DFT results

hexagonal ZrV₉ in P6̄m2 by PBEsol -> volume per atom 14 A^3/atom
tetragonal NbTiSr₂O₆ in I4/m by SevenNet-l3i5 (machine-learned potential) -> volume per atom 13 A^3/atom
Hf3Zr5N8 in P-6m2, -1.5% uniaxial strain along [0001] by r²SCAN -> volume per atom 12 A^3/atom
monoclinic ordered In₀.₂₅Ga₀.₇₅As₀.₅Sb₀.₅ in Pm, under biaxial strain of -1% in the (001) plane by PBE -> volume per atom 28 A^3/atom
monoclinic Zn₅MgO₆ in Cm, under biaxial strain of +1.6% in the (001) plane by SevenNet-l3i5 (machine-learned potential) -> volume per atom 13 A^3/atom
hexagonal ordered Cr₂Ga₀.₅Al₀.₅C in P6̄m2, under biaxial strain of -0.5% in the (0001) plane by PBE -> volume per atom 11 A^3/atom
MgTe in P63mc by PBEsol -> volume per atom 33 A^3/atom
YBiV2O8 in I-4m2, +1.5% biaxial strain in the (110) plane by CHGNet 0.3.0 (machine-learned potential) -> volume per atom 14 A^3/atom
willemite-II Si₃N₄ by vdW-DF-C09 -> volume per atom 10 A^3/atom [expt.: Si3N4 (P63/m): volume = 10.39 Å³/atom (150 K, diffraction)]
fcc Co, under biaxial strain of -0.5% in the (110) plane by MACE-MPA-0 (machine-learned potential) -> volume per atom 11 A^3/atom [expt.: unstrained Co (Fm-3m): volume = 11.13 Å³/atom (diffraction)]
L10 NiZn in P4/mmm, +1% uniaxial strain along [110] by WC -> volume per atom 12 A^3/atom [expt.: unstrained NiZn (P4/mmm): volume = 12.19 Å³/atom (diffraction)]
LiGaO2 in P4/mmm by LDA -> volume per atom 8 A^3/atom [expt.: LiGaO2 (Pna21): volume = 10.75 Å³/atom (diffraction)]